First-principles data

PET-OMat-S+D3(BJ) (machine-learned potential) run on α-PtO2 (P6_3mc, hexagonal), (0001) in-plane biaxial strain of +2% finished: energy relative to the unstrained cell = 12.24 meV/atom, mean in-plane stress, positive in tension = 8.109 GPa
HISS run on A15 V3Pt finished: density of states within about 0.2 eV of the Fermi level = 0.817 states/eV per atom
DFT (r2SCAN) run on Cu3Ag (I4/mmm, tetragonal), keeping the Cu3In lattice finished: resistivity times mean free path, ρλ (in the basal plane) = 7.493 10⁻¹⁶ Ω m², resistivity times mean free path, ρλ (along c) = 7.524 10⁻¹⁶ Ω m²
DFT-PBEsol run on InGa2AlSb3As (P1) finished: volume = 28 Å³ per atom
MACE-MPA-0+D3(BJ) (machine-learned potential) run on Ba2GaBiO6 (Fm-3m, cubic) finished: bulk modulus = 122 GPa
hybrid DFT (HSE06) run on WPt5 (P-62m, hexagonal), at a pressure of 3 GPa finished: volume = 15 Å³ per atom
DFT-PBEsol run on Ba2ZnAs2 (Ibam) finished: volume = 30 Å³ per atom [experimental value: volume 30.14 Å³/atom (200 K, diffraction)]
DFT (r2SCAN) run on Ba2PtZn (Amm2, orthorhombic) finished: resistivity at 300 K = 58 μΩ cm
DFT (LDA) run on SnGe2SiO8 (Cmmm) finished: energy of formation = -2.2 eV per atom
HSE12 run on Nb3CoAl3Ge2 (P-62m, hexagonal) finished: calculated band gap = 0.0 eV
vdW-DF3-opt2 run on Si4GeC3 (Cm, monoclinic) (remark: doubtful: it includes the strain energy of another functional's geometry) finished: energy of mixing from SiGe and SiC in the C2/m structure = 103.9 meV/atom
DFT (r2SCAN) run on MgTiGa2 (P4/mmm, tetragonal) finished: density of states within about 0.2 eV of the Fermi level = 0.347 states/eV per atom, mean Fermi velocity = 5.595 10⁵ m/s, Drude plasma energy (mean over directions) = 4.738 eV, Drude plasma energy (in the basal plane) = 4.543 eV, Drude plasma energy (along c) = 5.105 eV, resistivity times mean free path, ρλ (mean over directions) = 15.34 10⁻¹⁶ Ω m²
DFT (LDA) run on CoInSi (P2_1/m, monoclinic), (010) in-plane biaxial strain of +1% finished: calculated band gap = 0.0 eV
DFT (r2SCAN) run on BaAuIn2Si (I4mm, tetragonal) finished: density of states within about 0.2 eV of the Fermi level = 0.310 states/eV per atom, Drude plasma energy (mean over directions) = 4.321 eV, Drude plasma energy (in the basal plane) = 4.977 eV, Drude plasma energy (along c) = 2.544 eV, resistivity times mean free path, ρλ (mean over directions) = 21.93 10⁻¹⁶ Ω m², resistivity times mean free path, ρλ (in the basal plane) = 16.83 10⁻¹⁶ Ω m²
DFT-PBEsol run on Sc2HfC2 (Immm) finished: lowest optical phonon at the zone centre (negative if imaginary) = 140.6 cm⁻¹
DFT-PBEsol run on ordered Ba0.5Ca0.5S (P6_3/mmc, hexagonal) finished: volume = 27 Å³ per atom
DFT-PBEsol run on Mg2ZnCd3Se4Te2 (Cm, monoclinic) finished: hole mass (harmonic mean over directions) = 0.293 m_e, shear modulus (Hill average) = 15.34 GPa, Young's modulus (Hill average) = 41.50 GPa, highest zone-centre vibration of the computed cell = 304.9 cm⁻¹, energy of mixing from MgZn2Se2Te and MgCd2Se2Te in the P3m1 structure = 6.491 meV/atom, Poisson's ratio (Hill average) = 0.352
CHGNet 0.3.0 (machine-learned potential) run on ZrP2 (P6/mmm) finished: lowest optical phonon at the zone centre (negative if imaginary) = -213.7 cm⁻¹
MACE-MPA-0 (machine-learned potential) run on Zr2WTiSi4 (Pm) finished: energy of formation = -0.6 eV per atom
PBEsol+DMFT run on Sc2TiAlO (P4/mmm) finished: largest lasting moment of a d shell in the paramagnet = 0.361 μB, largest instantaneous moment of a d shell = 1.658 μB, mass enhancement of the quasiparticles = 1.232
rMS-RPBEl run on PtSn (Pnma, orthorhombic) finished: calculated band gap = 0.0 eV [experimental value: PtSn (B8_1, P63/mmc): band gap 0 eV (a metal, no gap)]
DFT-PBEsol run on V8Rh (I4/mmm, tetragonal) (remark: without LO-TO splitting) finished: top optical phonon = 330 cm⁻¹
hybrid DFT (HSE06) run on AlB3N3P (R3m) finished: energy of formation = -0.7 eV per atom
DFT-PBEsol run on BeCd2Zn5Te8 (R3m, rhombohedral) finished: volume = 29 Å³ per atom